trigonal Sr2Al2Te5 in P-3m1, No. 164 | r²SCAN+D3(BJ) | effective mass of electrons: 0.17 m0
monoclinic BaPbHgO2Cl2 in Cm, No. 8 | vdW-DF-C09 | effective mass of electrons: 0.75 m0
C7H7NO3Se in P-1 | rVV10 | effective mass of electrons: 2.68 m0
orthorhombic KCuS in Cmcm, No. 63 | r2SCAN | effective mass of electrons: 0.20 m0
K2AgCoCl6 in P-3m1 | r2SCAN | effective mass of electrons: 1.79 m0
monoclinic Ag2AuGaF6 in C2/m, No. 12 | HSE12s | effective mass of electrons: 0.84 m0
C6H16O4P2 in P-1, at 8 GPa | HSE06+D3 | effective mass of electrons: 0.95 m0
monoclinic Al4PAsSb2 in Cm, No. 8 | r2SCAN | effective mass of electrons: 0.34 m0
triclinic C9H5N in P-1, No. 2 | rVV10 (remark: doubtful) | effective mass of electrons: 2.04 m0
triclinic C4H16B5NO11 in P1, No. 1, -0.75% biaxial strain in the (001) plane | r²SCAN+D3(BJ) (remark: doubtful: the cell isn't fully relaxed) | effective mass of electrons: 0.71 m0
monoclinic WAlO4 in C2/m, No. 12, +3% biaxial strain in the (100) plane | r2SCAN (remark: doubtful) | effective mass of electrons: 2.52 m0
rhombohedral Sc2In2GaN5 in R3m, No. 160, at 5 GPa | SCAN | effective mass of electrons: 0.51 m0
rhombohedral Ba2ScBiO6 in R-3, No. 148 | WC (remark: doubtful) | effective mass of electrons: 0.53 m0
Cs3Cl2Br in P-3m1 | PBEsol | effective mass of electrons: 0.39 m0
tetragonal ScHf2NbO8 in I-4m2, No. 119 | PBEsol | effective mass of electrons: 1.13 m0
trigonal GeSc4Se7 in P-3m1, No. 164 | r²SCAN+rVV10 | effective mass of electrons: 0.90 m0
orthorhombic CN2OTe2 in P2_12_12_1, No. 19 | SOGGA | effective mass of electrons: 0.86 m0
PbCdS2 in P3m1, on the lattice of PbCdSe2 | r2SCAN | effective mass of electrons: 0.36 m0
HfZrSi4C6 in Cm, +1% biaxial strain in the (001) plane | r2SCAN | effective mass of electrons: 0.34 m0
orthorhombic ordered CdSe0.5S0.5 in Pmc2_1, No. 26 | HLE17 | effective mass of electrons: 0.18 m0
β-Zn2V2O7 in C2/m, +3.6% shear strain between [010] and [100] | optB88-vdW (remark: doubtful: the cells may differ in a second way, such as a distortion that only some of them made, so their differences needn't come from the stated change) | effective mass of electrons: 1.50 m0
SbAs3Te6 in P21/m, +3.6% biaxial strain in the (001) plane, other dimensions held | TM | effective mass of electrons: 0.18 m0
trigonal CsKZn2P2 in P-3m1, No. 164 | HSE06 | effective mass of electrons: 0.43 m0
tetragonal bismuth oxyselenide in I4/mmm, No. 139, +1.5% uniaxial strain along [100] | LAK (remark: doubtful: the result may have an error that comes from the set-up or the analysis) | effective mass of electrons: 0.19 m0; vs experimental value: unstrained Bi2O2Se (body-centred tetragonal, I4/mmm): electron mass = 0.14 m_e (single crystal, in the basal plane, 10 K, ARPES)
tetragonal C3H9In in P4_2/n, No. 86 | HSE06+D3(BJ) | effective mass of electrons: 1.49 m0
tetragonal K2SeF2Cl4 in I4/mmm, No. 139 | WC | effective mass of electrons: 0.86 m0
monoclinic barium orthosilicate in P2_1/m, No. 11, -3.6% biaxial strain in the (100) plane, other dimensions held | PBEsol | effective mass of electrons: 1.11 m0
monoclinic PdSeBr in C2/m, No. 12, on the lattice of PdSBr | TASK | effective mass of electrons: 0.44 m0
15R-zinc sulfide, +3% biaxial strain in the (0001) plane | TPSS | effective mass of electrons: 0.17 m0; vs experimental value: unstrained ZnS (phase not stated): electron mass = 0.28 m_e (at Γ)
Mg2Zn3SSe4 in R3m | r2SCAN | effective mass of electrons: 0.18 m0
monoclinic bismuth tantalate in P2/c, No. 13, on the lattice of InTaO4 | PBEsol | effective mass of electrons: 0.82 m0
rhombohedral Hf2Zr2TiO10 in R3m, No. 160 | PBEsol | effective mass of electrons: 3.03 m0